| Formula | Symmetry | Functional | Result | experimental value |
|---|---|---|---|---|
| tetragonal PbTiO3 | P4mm | DFT (PBE) | cell parameter a 3.839 angstrom; unit-cell parameter c 4.783 angstrom | a = 3.89, c = 4.13 Å (tetragonal perovskite, 300 K, diffraction) |
| LuNiSi3 | Cmmm | r2SCANh | cell parameter a 3.874 angstrom; lattice constant b 20.708 angstrom; unit-cell parameter c 3.878 angstrom | - |
| double perovskite Sr2YNbO6 | - | r2SCAN+D4 | cell parameter a 5.795 angstrom; lattice constant b 5.875 angstrom; unit-cell parameter c 10.046 angstrom; crystallographic angle β 125.02 ° | - |
| LiOH | P4/nmm | DFT (PBEsol) | cell parameter a 3.518 angstrom; unit-cell parameter c 4.285 angstrom | a = 3.549, c = 4.334 Å (tetragonal, single crystal, single-crystal neutron diffraction) |
| Ba2ZnV2O8 | P21/c | DFT (r2SCAN) | cell parameter a 7.943 angstrom; lattice constant b 16.186 angstrom; unit-cell parameter c 6.153 angstrom | - |
| Pd(IO3)2 | Pbca | DFT (r2SCAN) | cell parameter a 6.016 angstrom; lattice constant b 6.127 angstrom; unit-cell parameter c 14.851 angstrom | a = 5.839, b = 6.037, c = 15.071 Å (293 K, diffraction, on the paper's own axes) |
| MnNi | P4/mmm | revTPSS | cell parameter a 2.522 angstrom; unit-cell parameter c 3.532 angstrom | a = 2.61, c = 3.49 Å (diffraction) |
| chalcopyrite ZnSnAs2 | - | HSEsol | cell parameter a 5.825 angstrom; unit-cell parameter c 11.667 angstrom | a = 5.851, c = 11.703 Å (experimental value quoted from earlier work) |
| B1 RbBr | - | PBE+D3 | cell parameter a 6.886 angstrom | a = 6.85 Å (rock-salt, 298 K) |
| B2 ScCu | Pm-3m | BEEF-vdW | cell parameter a 3.271 angstrom | a = 3.257 Å (experimental lattice constant quoted from earlier work) |
| A15 Nb3Pb | - | HSE06+D3 | cell parameter a 5.240 angstrom | a = 5.27 Å (Cr3Si type) |
| alpha-SrTa2O6 | - | PBE0 | cell parameter a 11.050 angstrom; lattice constant b 7.633 angstrom; unit-cell parameter c 5.626 angstrom | a = 11.013, b = 7.632, c = 5.621 Å (diffraction, on the paper's own axes) |
| β-K2SO4-type Ba2SiO4 | - | DFT (PBEsol) | cell parameter a 7.461 angstrom; lattice constant b 5.755 angstrom; unit-cell parameter c 10.202 angstrom | a = 7.513, b = 5.772, c = 10.225 Å (diffraction, on the paper's own axes) |
| antifluorite Rb2S | Fm-3m | DFT (PBE) | cell parameter a 7.833 angstrom | a = 7.65 Å |
| LaCu2 | P6/mmm | RPBE | cell parameter a 4.395 angstrom; unit-cell parameter c 3.905 angstrom | a = 4.345, c = 3.819 Å (diffraction) |
| B2 YRh | Pm-3m | r2SCAN+D4 | cell parameter a 3.405 angstrom | a = 3.409 Å |
| Co2TiGa | Fm-3m | hybrid DFT (HSE06) | cell parameter a 5.885 angstrom | a = 5.844 Å (diffraction) |
| CdCr2S4 thiospinel | - | SCAN | cell parameter a 10.265 angstrom | a = 10.217 Å (diffraction) |
| apatite Ca5(PO4)3F | - | DFT (r2SCAN) | cell parameter a 9.357 angstrom; unit-cell parameter c 6.864 angstrom | a = 9.367, c = 6.884 Å (fluorapatite, X-ray diffraction) |
| half-Heusler HoNiSb | - | revPBE+D3 | cell parameter a 6.225 angstrom | a = 6.262 Å (powder) |
| demicheleite-(I) (BiSI) | Pnma | PBE+D3 | cell parameter a 8.457 angstrom; lattice constant b 4.158 angstrom; unit-cell parameter c 10.190 angstrom | a = 8.46, b = 4.14, c = 10.15 Å (diffraction, on the paper's own axes) |
| åkermanite (Ca2MgSi2O7) | - | r2SCAN+rVV10 | cell parameter a 7.796 angstrom; unit-cell parameter c 4.963 angstrom | a = 7.84, c = 5.01 Å (åkermanite) |
| CrBr3 | R-3 | DFT-LDA | cell parameter a 6.181 angstrom; unit-cell parameter c 17.649 angstrom | a = 6.302, c = 18.332 Å (rhombohedral BiI3 type, 300 K, hexagonal setting, powder diffraction) |
| Mo2BC | Cmcm | SCAN | cell parameter a 3.088 angstrom; lattice constant b 17.417 angstrom; unit-cell parameter c 3.055 angstrom | - |
| AgTe | Pnma | HSEsol | cell parameter a 19.842 angstrom; lattice constant b 8.839 angstrom; unit-cell parameter c 4.640 angstrom | a = 20.1, b = 8.882, c = 4.614 Å (diffraction, on the paper's own axes) |
| NbSe3 | P21/m | optB86b-vdW | cell parameter a 10.071 angstrom; lattice constant b 3.483 angstrom; unit-cell parameter c 15.577 angstrom; crystallographic angle β 108.19 ° | - |
| calcite-type CoCO3 | - | DFT (r2SCAN) | cell parameter a 4.651 angstrom; unit-cell parameter c 14.812 angstrom | a = 4.66, c = 15.08 Å (G0_1 type) |
| B2 YAu | Pm-3m | hybrid DFT (HSE06) | cell parameter a 3.594 angstrom | a = 3.559 Å (diffraction) |
| RbBiGeS4 | P21/c | vdW-DF3-opt2 | cell parameter a 6.582 angstrom; lattice constant b 6.762 angstrom; unit-cell parameter c 17.733 angstrom; crystallographic angle β 108.29 ° | - |
| AlH3 | R-3c | r2SCAN0 | cell parameter a 4.400 angstrom; unit-cell parameter c 11.708 angstrom | a = 4.449, c = 11.804 Å (α) |
| spinel HgCr2S4 | - | AM05 | cell parameter a 10.178 angstrom | a = 10.235 Å (spinel) |
| fcc Ca | Fm-3m | r2SCAN+D4 | cell parameter a 5.547 angstrom | a = 5.56 Å (α, fcc, 298 K) |